Zr10Cu4Lu5N20 (space group C2/m, #12) by DFT (r2SCAN) => states at Fermi level 0.291 per eV per atom
PtCd3S4 (space group P-43m, #215) by r²SCAN+rVV10 => net magnetic moment 0.00 μB/atom
Pt3NiCdO8 (space group R-3m, #166) by r²SCAN+U => bulk modulus 109 GPa
Al7Ge2P7 (space group R3m, #160) by hybrid DFT (HSE06) => calculated least direct gap 0.87 eV, calculated band gap with spin-orbit coupling 0.83 eV
Sr11NaB4N12 (space group P4/mmm, #123), neutral N vacancy defect (Vac_N) by DFT (r2SCAN) => change of the net moment by a vacancy -0.98 μB
platinum (space group Fm-3m, #225) by DFT (r2SCAN) => volume 15.3 Å³/atom; vs expt.: volume = 15.08 Å³/atom (diffraction)
Mg5GdSr5LiO12 (space group P21, #4) by DFT (r2SCAN) => formation energy -2.90 eV/atom
IrLaO3 (space group Pnma, #62) by hybrid DFT (HSE06) => calculated least direct gap 2.34 eV, calculated band gap with spin-orbit coupling 2.19 eV, density 10.01 g/cm³, energy above competing phases 27 meV/atom